Fe3GaB (space group Pm-3m), no spin
functional: DFT-PBE
remark: doubtful
density of states within about 0.4 eV of the Fermi energy: 1.581 states/eV per atom

body-centered cubic Na
functional: AM05
bulk modulus K: 10 GPa
measured: bulk modulus = 6.2 GPa (298 K)

wurtzite CdS (space group No. 186), 1 GPa
functional: DFT-r2SCAN
mean atomic volume: 24.9 A^3/atom
measured: CdS (P63mc) at ambient pressure: volume = 25.12 Å³/atom (diffraction)

cubic Ir₄ScY (space group No. 216)
functional: optB88-vdW
computed E_gap: 0.00 eV

rhombohedral GeSi₇ (space group No. 160), -1% (0001) biaxial strain
functional: DFT (LDA)
mean atomic volume: 19.8 A^3/atom

cubic TaBaO₃ (space group No. 221), -3% (001) biaxial strain
functional: DFT-r2SCAN
density of states within about 0.2 eV of the Fermi energy: 0.218 states/eV per atom

tetragonal SnCdMg₆ (space group No. 123)
functional: SevenNet-0 (machine-learned potential)
lowest optical-branch frequency at the BZ center (negative for an imaginary mode): 50.52 cm⁻¹

LiSbS2 (space group P3m1)
functional: MACE-MPA-0 (machine-learned potential)
elastic modulus C11: 39.80 GPa
elastic modulus C12: 45.20 GPa
elastic modulus C13: 20.81 GPa
elastic modulus C33: 40.03 GPa
elastic modulus C44: 11.48 GPa